Computed values

formula  space group  method  volume [Å³/atom]  experimental value
copper zinc tin sulphide  I4̄  PBEsol  19.4  volume 20.02 Å³/atom (293 K, diffraction)